DFT results

Calculations on Fr2NaFeF6 (Fm-3m, No. 225) with r2SCAN+U yield a volume per atom of 17.4 Å³ per atom.

Calculations on MnZrSnO6 (P42nm, No. 102) with r2SCAN+U yield a closest Mn–O contact distance of 1.91 Å, a closest Sn–O contact distance of 2.06 Å and a closest Zr–O contact distance of 2.08 Å.

Calculations on Fr2MnBr4 (P21/m) with r2SCAN+U+rVV10 yield a TCW of -2.3 K.

Calculations on Ti4BiSb (Cmmm) with DFT (r2SCAN) yield a Bi magnetic moment of -0.05 μ_B and a Sb magnetic moment of -0.05 μ_B.

Calculations on Al2AmCl8 (P2/c, No. 13) with hybrid DFT (HSE06) yield a computed band-gap energy of 3.05 eV.

With DFT (r2SCAN), we obtain for Er5Ge3C (P63/mcm, No. 193) an orbital-resolved DOS at EF for Er 5d (eV⁻¹ per Er atom) of 0.66, an orbital-resolved DOS at EF for Ge 4s (eV⁻¹ per Ge atom) of 0.008, an orbital-resolved DOS at EF for Ge 4p (eV⁻¹ per Ge atom) of 0.64 and an orbital-resolved DOS at EF for C 2p (eV⁻¹ per C atom) of 0.74.

Calculations on LiGeVTe3 (P21/m) with r2SCAN+rVV10 yield a tellurium 5s band centre (filled states only, valence band top at zero) of -11.22 eV, a number of electrons in occupied 5p states per Te atom of 4.5 and a tellurium 5p band centre (filled states only, valence band top at zero) of -2.74 eV.

With DFT (r2SCAN), we obtain for Zr2TiC2 (C2/m, No. 12) a compression modulus of 174 GPa.

Calculations on Mg4PdPt15 (P4/mmm, No. 123) with DFT (r2SCAN) yield a resistivity–mean free path product along the worst axis of 11.4 ×10⁻¹⁶ Ω m².

With DFT (r2SCAN), we obtain for Sc5Si3 (P63/mcm) a ⟨ε2^inter⟩ (800–2500 nm) of 22.

With r2SCAN shifted to the HSE06 gap with spin–orbit coupling, we obtain for Bi2Te2S (P21/m, No. 11) a computed blueshift of the absorption onset from the bandgap of 0.26 eV, a lowest photon energy with direct absorption coefficient α_dir ≥ 10 μm⁻¹ of 0.77 eV, a direct absorption coefficient at 589 nm of 58 per μm and a theoretical maximum power conversion efficiency of a 0.5 μm thick solar cell from direct absorption of 3.8 %.

With r2SCAN+rVV10, we obtain for the 57Fe Mössbauer spectrum of C13H11FeNO (P-1) an iron isomer shift referenced to α-Fe foil of 0.39 mm/s, an iron quadrupole splitting Δ of 1.75 mm/s, a main component Vzz of the EFG tensor at Fe of 10.4 ×10²¹ V/m² and an electric field gradient asymmetry η at the iron nucleus of 0.25.

Calculations on Ca2CoPdN (P4/mmm, No. 123) with DFT (r2SCAN) yield a shear modulus of 44.7 GPa, a modulus of elasticity of 114 GPa, a Poisson coefficient of 0.27, a density of 4.89 g/cm3, an incompressibility K of 79.5 GPa and a universal anisotropy of 1.3.

Calculations on Y4SnGeN (Cmcm, No. 63) with DFT (r2SCAN) yield a N(EF) including spin-orbit coupling of 0.70 per eV per atom.

Calculations on Sc3Ru4Sb (R-3m) with DFT (r2SCAN) yield an enthalpy of formation of -0.60 eV per atom.

Calculations on KRhHfS3 (P21/m, No. 11) with DFT (r2SCAN) yield an enthalpy of formation of -1.38 eV per atom.

With r2SCAN+U, we obtain for K2CoNpO6 (I4/mmm, No. 139) a magnetization M of 0.00 Bohr magnetons per atom.

Calculations on CaLaPd2P2 (P-3m1, No. 164) with DFT (r2SCAN) yield a small-sphere absorption in water over the 400–700 nm range of 17 μm²/μm³ and a small-sphere absorption in water over the 700–1350 nm range of 9.0 μm²/μm³.

With r2SCAN+rVV10, we obtain for NaGdBr4 (P-1, No. 2) a saturation magnetisation μ_0M_s of 0.46 T.

Calculations on TiCrRhGa (F-43m, No. 216) with DFT (r2SCAN) yield a volume per atom of 14.5 Å³ per atom.

With hybrid DFT (HSE06), we obtain for C2H12FFeN6O8S2 (C2/c) a computed minimum vertical gap between the valence and conduction bands of 3.29 eV.

With DFT (r2SCAN), we obtain for Nb2FeB2 (Cmmm, No. 65) a resistivity–mean free path product along the worst axis of 25.7 ×10⁻¹⁶ Ω m² and a spin polarisation of the current of -10 %.

With DFT (r2SCAN), we obtain for Sr2IrZn6 (P-3m1) a main component Vzz of the EFG tensor at Sr of 2.00 ×10²¹ V/m², an electric field gradient asymmetry η at the strontium nucleus of 0.00, a magnitude of the Sr quadrupole coupling constant of 14.7 MHz, a maximum strontium nuclear quadrupole resonance (NQR) frequency of 2.46 MHz, a main component Vzz of the EFG tensor at Zn of -5.44 ×10²¹ V/m² and an electric field gradient asymmetry η at the zinc nucleus of 0.19.

Calculations on ErAl2Ge2 (P-3m1, No. 164) with DFT (r2SCAN) yield a free-carrier plasma energy without interband screening of 4.97 eV, a minimum principal-axis bare plasma energy ħω_p,min of 1.84 eV, an energy of the lowest plasmon mode of 15.64 eV, an interband absorption edge of 0.30 eV, a solar absorptance at zero transmittance of 48 % and a visible light transmittance of a 10 nm film of 28 %.

With r2SCAN+rVV10, we obtain for LaO (Fddd) a mean La Bader volume of 34.1 Å^3 and a mean O Bader volume of 16.0 Å^3.

Calculations on Ca2Pd2Cu (C2/c, No. 15) with DFT (r2SCAN) yield a magnitude of the Pd quadrupole coupling constant of 195 MHz, a maximum palladium nuclear quadrupole resonance (NQR) frequency of 51.7 MHz, a main component Vzz of the EFG tensor at Cu of -3.85 ×10²¹ V/m², an electric field gradient asymmetry η at the copper nucleus of 0.40, a magnitude of the Cu quadrupole coupling constant of 20.5 MHz and a maximum copper nuclear quadrupole resonance (NQR) frequency of 10.5 MHz.

With DFT (r2SCAN), we obtain for Co2SbTe3 (Pm, No. 6) a relative change in magnetic moment per unit volumetric strain, (dM/M)/(dV/V) of 2.39 and an incompressibility K of 86.6 GPa.

Calculations on Hf2IrAu3 (P4mm, No. 99) with DFT (r2SCAN) yield an absorptive part of the interband relative permittivity at 3 eV of 23 and an absorptive part of the interband relative permittivity at 5 eV of 13.

Calculations on La8GeSb3Te4 (R-3m) with r2SCAN+rVV10 yield a N(EF) including spin-orbit coupling of 0.42 per eV per atom.

Calculations on PtCrTiO6 (P42nm) with DFT (r2SCAN) yield a mean Bader effective charge QB of Pt of 1.76 e, a mean Bader effective charge QB of Cr of 2.07 e, a mean Bader effective charge QB of Ti of 2.37 e and a mean Bader effective charge QB of O of -1.03 e.

Calculations on Nd7VO4Se8 (Pbam, No. 55) with DFT (r2SCAN) yield a volume per atom of 22.9 Å³ per atom. Experimentally, it has a volume of 22.28 Å³/atom (diffraction).

Calculations on Ti4AuC2P (P-6m2, No. 187) with DFT (r2SCAN) yield an absorptive part of the interband relative permittivity at 0.5 eV of 61, an absorptive part of the interband relative permittivity at 0.75 eV of 40, an absorptive part of the interband relative permittivity at 1 eV of 37, an absorptive part of the interband relative permittivity at 1.25 eV of 28, an absorptive part of the interband relative permittivity at 1.5 eV of 19 and an absorptive part of the interband relative permittivity at 2 eV of 12.